Calculated properties

Compound & Space group & System & lab value & Functional & Remark & Result \\
\hline
trigonal intermetallic Au5CuSn6 & P-3m1 & (0001) biaxial strain, ε_∥ = +1.6%, ε_⊥ = 0 & - & PBE+D3 & - & DOS within ~0.4 eV of E_F 0.347 states/eV per atom \\
wurtzite AlSb & P63mc & +2.4% biaxial strain in the (0001) plane & unstrained AlSb (F-43m): smallest direct gap = 2.3 eV & HSE06@PBE & - & calculated min. direct gap 1.111 eV \\
Hf2ZrTiO8 & C222 & +0.5% biaxial strain in the (001) plane & - & DFT-PBE & doubtful & harmonic mean of the directional hole effective masses 3.072 mₑ \\
tetragonal ordered InP0.5As0.5 & P-4m2 & - & - & DFT-r2SCAN & - & shear modulus (VRH average) 32.13 GPa; Hill-averaged Young's modulus 82.45 GPa; second-order elastic constant C11 113.7 GPa; second-order elastic constant C12 27.07 GPa; second-order elastic constant C13 49.41 GPa \\
monoclinic NbSiC2 & Pm & +2.4% (001) biaxial strain & - & DFT-r2SCAN & - & mean atomic volume 12 Å^3/atom \\
trigonal cadmium manganese sulfide (CdMnS2) & P3m1 & - & - & DFT-PBE & not the ground state & mean atomic volume 24 Å^3/atom \\
monoclinic hafnium niobium oxide (HfNbO4) & Pc & - & - & SevenNet-l3i5 (machine-learned potential) & - & E_f -2.9 eV/atom \\
monoclinic hafnium tantalum carbide (HfTa2C3) & P2_1/m & - & - & LAK & doubtful: it includes the strain energy of another functional's geometry & E_f -0.8 eV/atom \\
trigonal PbHg2SSe2 & P-3m1 & - & - & PET-OMAD-S (machine-learned potential) & - & lowest Γ-point phonon frequency excluding acoustic modes (imaginary reported as negative) -94.98 cm⁻¹ \\
LiMgAs & F-43m & +1.5% uniaxial strain along [001] & - & DFT-PBE & - & lowest Γ-point phonon frequency excluding acoustic modes (imaginary reported as negative) 236.2 cm⁻¹; average high-frequency dielectric constant 7.984; mean long-wavelength refractive index 2.826 \\
cubic K2TaSbO6 & Fm-3m & - & - & HSE06@PBE & - & calculated min. direct gap 4.658 eV \\
tetragonal Sr2ScS3F & I4mm & - & - & SevenNet-0 (machine-learned potential) & - & mean atomic volume 25 Å^3/atom \\
cubic Zr4C3N & Pm-3m & - & - & DFT-PBEsol & - & ρ 6.883 g/cc; mean nearest-neighbour (NN) spacing 2.322 Å; unit-cell edge length a 4.643 Å; average distance from the Zr site to its 6 nearest neighbors 2.322 Å \\
monoclinic ordered RbCuCl1.5Br1.5 & Cm & lattice parameters set to Cs2Cu2Cl3Br3 values & - & DFT-PBE & - & DOS within ~0.2 eV of E_F 0.391 states/eV per atom; spin polarisation in the vicinity of the Fermi level -54.29 %; maximum spin magnetic moment on a single atom 0.469 Bohr magnetons \\
monoclinic yttrium oxide (Y2O3) & P2_1/m & - & - & DFT-PBEsol & - & relative energy E_rel (reference: Ia-3 structure) 72.90 meV atom⁻¹ \\
monoclinic intermetallic PdNi7 & P2/m & -1.5% (001) biaxial strain & - & MEAM (force field) & - & mean atomic volume 11 Å^3/atom \\